Computed values

According to DFT (PBEsol), MgLuIn3Ga3 (P-4m2) has a formation energy of -0.2 eV per atom.

According to optB86b-vdW, β′-AgZn (Pm-3m) has a volume of 16 Å³ per atom. Experimentally, AgZn (Pm-3m) has a volume of 15.72 Å³/atom (diffraction).

According to rev-vdW-DF2, Ge2ScGaS5 (P3m1) has a volume of 20 Å³ per atom.

At the DFT-LDA level, CsGaO2 (P4/mmm) (remark: doubtful: it includes the strain energy of another functional's geometry) shows a formation energy of -1.6 eV per atom.

At the revPBE level, Pt3NiSi4 (Pm) shows a density of states within about 0.2 eV of the Fermi level of 0.299 states/eV per atom.

According to revPBE, Cd2Si2As3Br3 (Cm) has a density of states within about 0.2 eV of the Fermi level of 0.160 states/eV per atom.

At the DFT (PBEsol) level, Pt3Au (Pm-3m) shows a volume of 15 Å³ per atom.

According to DFT (PBEsol), InGaMgO4 (R3m) (uniaxially strained by -0.5% along [0001]) has a lattice constant a of 3.350 Å, a lattice constant c of 25.18 Å, a density of 5.553 g/cm³, a mean distance to the nearest neighbour of 1.985 Å, a shortest distance from Ga to its first shell of neighbours of 1.922 Å and a longest distance from Ga to its first shell of neighbours of 1.953 Å.